Simulation summary

HSE06+D3 predicts that HgGa4As4S (R3m) has a heat of formation of -0.40 eV atom⁻¹.
r2SCAN+rVV10 gives Zn3Zr3O (Fd-3m) a heat of formation of -1.10 eV atom⁻¹.
r2SCAN+U predicts that VBa3O5 (P4/ncc) has a heat of formation of -2.94 eV atom⁻¹.
DFT-r2SCAN predicts that HfSc2N3 (C2/m) has a heat of formation of -2.17 eV atom⁻¹.
vdW-DF-cx predicts that Sn2Bi2S5 (P-3m1) has a heat of formation of -0.43 eV atom⁻¹.
DFT-r2SCAN predicts that MoZrN2 (P63/mmc) has a heat of formation of -0.94 eV atom⁻¹.
DFT-PBEsol predicts that InBa4SbO8 (Cmmm) has a heat of formation of -2.39 eV atom⁻¹.
HSEsol gives Cd8Mg8OSe8S7 (Cm) a heat of formation of -1.15 eV atom⁻¹.
DFT-r2SCAN predicts that GaHf27Zr26N54 (P-1) has a heat of formation of -1.88 eV atom⁻¹.
DFT-r2SCAN gives Ir2ThSi2 (P4/nmm) a heat of formation of -1.16 eV atom⁻¹.
r2SCAN+U gives CrCu23O24 (P-1) a heat of formation of -0.85 eV atom⁻¹.
r2SCANh predicts that ZnCdTe2 (I-42d) has a heat of formation of -0.61 eV atom⁻¹.
DFT-r2SCAN predicts that Hf7ReP16O56 (P1) has a heat of formation of -2.78 eV atom⁻¹.
DFT-r2SCAN gives OsCoTa (P63/mmc) a heat of formation of -0.23 eV atom⁻¹.
r2SCAN+rVV10 predicts that Na2Zn2S3 (C2/c) has a heat of formation of -1.12 eV atom⁻¹.
HSEsol gives wurtzite-stannite SnHgAg2Se4 a heat of formation of -0.32 eV atom⁻¹.
DFT-r2SCAN predicts that TiZrCa2O6 (P21/m) has a heat of formation of -3.50 eV atom⁻¹.
DFT-HSE06 predicts that Ta3Al5La2Sr6O24 (R-3m) has a heat of formation of -3.22 eV atom⁻¹.
DFT-r2SCAN gives Ruddlesden-Popper strontium orthotitanate (I4/mmm) a heat of formation of -3.34 eV atom⁻¹. When it is measured, the formation enthalpy is -2288 kJ/mol (298 K, Kubaschewski's thermochemical tables).
r2SCAN+rVV10 predicts that L10 AuCu has a heat of formation of -0.06 eV atom⁻¹. When it is measured, the formation enthalpy is -18 kJ/mol, or -0.0932 eV per atom (at 320 K, by liquid tin solution calorimetry).
DFT-r2SCAN predicts that Sc6Zr2N (P-3m1) has a heat of formation of -0.41 eV atom⁻¹.
DFT-r2SCAN predicts that Ir2ZrSi2 (I4/mmm) has a heat of formation of -1.00 eV atom⁻¹.
r2SCAN+rVV10 gives Cd8Zn23PtTe32 (P-42m) a heat of formation of -0.48 eV atom⁻¹.
DFT-r2SCAN predicts that MnRu6Al5 (Cmmm) has a heat of formation of -0.64 eV atom⁻¹.
DFT-r2SCAN predicts that Al2Zn2Ca (I4/mmm) has a heat of formation of -0.34 eV atom⁻¹.
HSE06+D3 predicts that Nd2SiI2 (R-3m) has a heat of formation of -1.34 eV atom⁻¹.
r2SCAN+rVV10 predicts that Ta3RuS6 (P6322) (spin polarization neglected) has a heat of formation of -1.17 eV atom⁻¹.
DFT-r2SCAN gives Sc2Ni2Sn (P4/mbm) a heat of formation of -0.59 eV atom⁻¹.
DFT-r2SCAN predicts that InKSe2 (I-42d) has a heat of formation of -1.08 eV atom⁻¹.
r2SCAN+rVV10 predicts that In3Sr7N2 (Cmmm) has a heat of formation of -0.66 eV atom⁻¹.
DFT-r2SCAN gives dinickel boride (I4/mcm) a heat of formation of -0.29 eV atom⁻¹. In experiments on it, the formation enthalpy is -63.8 kJ/mol (tetragonal, 298 K).
DFT-r2SCAN gives AlCs2HF4 (Pnma) a heat of formation of -2.86 eV atom⁻¹.